Within DFT (r2SCAN), Li<sub>2</sub>CdGeO<sub>4</sub> in I-42m, No. 121 is found to have a volume of 11.4 Å³ per atom. As measured, Li2CdGeO4 (Pmn21) has a volume of 11.65 Å³/atom (diffraction).

Within DFT (r2SCAN), Ti2TaAu2N2 in R-3m is found to have a theoretical band gap of 0.00 eV.